DFT results

Compound; Space group; Case; Theory; Remark; Result; lab value
Ag2HgSnSe2S2; C2, no. 5; -; the Bethe-Salpeter equation for an X-ray absorption spectrum (on r2SCAN's bands); -; cross-section at the first peak of the S K edge by the Bethe-Salpeter equation 0.18 Mb; -
Mn(IO3)2; P2_1, no. 4; -; r2SCAN+U; -; "Debye mean of the sound speeds 2.11 km/s; highest sound speed in any direction 4.37 km/s; lowest sound speed in any direction 1.27 km/s; acoustic impedance of a polycrystal 16.4 MRayl; least lattice thermal conductivity at 300 K by Cahill's model 0.63 W/(m K)"; -
ZnAl2GeN4; I-42m; (102) surface; r2SCAN+rVV10; -; ionization energy 5.37 eV; -
ZnAlSbTe; Pmn2_1, no. 31; -; r2SCANh; -; calculated band gap 2.31 eV; -
half-Heusler YPtSb; -; -; Boltzmann equation in the hybrid HSE06; -; "share of the lattice thermal conductivity that is tunnelling between modes at 300 K by the Boltzmann equation in HSE06 0.90 %; ratio of the best direction's lattice thermal conductivity to the worst's at 300 K by the Boltzmann equation in HSE06 1.00; lattice thermal conductivity in its worst direction at 300 K by the Boltzmann equation in HSE06 5.11 W/(m K); mean width of the phonons, as a share of their frequency, at 300 K by the Boltzmann equation in HSE06 0.97 %; mean lattice thermal conductivity in HSE06 at 300 K 5.1 W/(m K)"; -
MgHgTe2; P-4m2, no. 115; -; DD-r2SCANH with spin-orbit coupling; -; excess of the least direct gap over the band gap by DD-r2SCANH 0.00 eV; -
CoCr2O4 spinel; -; temperature: 300; PBEsol; without scattering by spins; "lattice thermal conductivity in its best direction at 300 K by the Boltzmann equation in PBEsol 31.14 W/(m K); mean lattice thermal conductivity with one isotope of each element at 300 K by the Boltzmann equation in PBEsol 31.30 W/(m K); lattice thermal conductivity along a at 300 K by the Boltzmann equation in PBEsol 31.14 W/(m K); lattice thermal conductivity along b at 300 K by the Boltzmann equation in PBEsol 31.14 W/(m K); lattice thermal conductivity along c at 300 K by the Boltzmann equation in PBEsol 31.14 W/(m K)"; -
purple plague (AuAl2); Fm-3m; -; Ziman's formula (on r2SCAN's electron-phonon coupling, with PBEsol's spin-orbit correction); -; rise of the phonon-limited resistivity with temperature at 300 K in r2SCAN, with any correction for spin-orbit coupling 0.391 % per K; -
Zn2TeS; I-42d; temperature: 600, bands: hse06, carriers: holes, doping: 19; AMSET without the carriers' screening of phonons (r2SCAN's bands fitted to HSE06's, with spin-orbit coupling); -; "Seebeck coefficient with 10¹⁹ holes per cm³ at 600 K by AMSET 382 μV/K; peak power factor with holes at 600 K by AMSET 9.3 μW/(cm K²); peak power factor with holes at 600 K by AMSET along the best axis 11.4 μW/(cm K²); ratio of the best axis's peak power factor with holes at 600 K by AMSET to the worst axis's at that doping 1.5; peak figure of merit with holes at 600 K for an assumed lattice 0.36"; -
Bi3Te4; R-3m, no. 166; gap: HSE06, wavelength: 215, period: 100, width: 30, height: 150; Meep, on r2SCAN; -; "wire grid's extinction ratio at 215 nm 4.1 dB; wire grid's transmittance at 215 nm 20 %"; -
LuAM (Lu4Al2O9); -; element: O, site: O4; the Bethe-Salpeter equation for an X-ray absorption spectrum (on r2SCAN's bands); at one of O's 9 sites; cross-section at the first peak of the O K edge by the Bethe-Salpeter equation 2.16 Mb; -
sulvanite-type Cu3TaSe4; -; temperature: 300; HSE06; -; "lattice thermal conductivity in its best direction at 300 K by the Boltzmann equation in HSE06 5.28 W/(m K); mean lattice thermal conductivity with one isotope of each element at 300 K by the Boltzmann equation in HSE06 5.33 W/(m K); share of the heat-carrying phonons' scattering that is by four-phonon collisions at 300 K by the Boltzmann equation in HSE06 12.4 %; free path beyond which half of the heat is carried at 300 K by the Boltzmann equation in HSE06 124.2 nm; lattice thermal conductivity along a at 300 K by the Boltzmann equation in HSE06 5.28 W/(m K); lattice thermal conductivity along b at 300 K by the Boltzmann equation in HSE06 5.28 W/(m K)"; -
Ba2InNbO6; Fm-3m, no. 225; -; evGW0 from r2SCAN; -; least direct gap by evGW0 5.87 eV; -
Sc5SbTe4; I4/m; -; r2SCAN with the coupling to phonons; -; Sommerfeld coefficient γ in r2SCAN 26.49 mJ/(mol K²); -
ThNF; R-3m, no. 166; -; HSE06; -; calculated band gap 3.29 eV; band gap 3.0 eV (approximate experimental value)
Sc3CuGe3; C2/m, no. 12; -; r2SCAN; -; volume 17.9 Å³/atom; -
MoTeSe; P-3m1, no. 164; -; a photodiode's simulation (drift-diffusion, with HSE06's gap and carriers and r2SCAN+rVV10's spectrum); -; "bandwidth-efficiency product 0.00 GHz; quantum efficiency at 850 nm 0.00 %"; -
BaLaSn; I4/mmm, no. 139; -; derived from Eliashberg theory (on r2SCAN's linear response, with PBEsol's spin-orbit correction); -; depairing current density without defects 2.58 MA/cm²; -
gamma′-GaSe; R-3m, no. 166; -; HSE06+D3; -; calculated band gap 1.67 eV; GaSe (layered hexagonal, P-6m2): band gap 2.12 eV (77 K)
antiperovskite Ti3InN; -; -; r2SCAN; -; net moment 0.00 μB/atom; -
Al3AsSe3; Cm, no. 8; -; r2SCAN; -; net moment 0.00 μB/atom; -
InNb3O9; Cc, no. 9; -; r2SCAN; -; energy of formation -2.68 eV/atom; -
YAlN2; Pmc2_1, no. 26; -; r2SCAN; -; "density 4.32 g/cm³; energy above competing phases 234 meV/atom; cohesive energy 5.88 eV/atom"; -
NbRhSi; Pnma; -; r2SCAN; -; net moment 0.00 μB/atom; -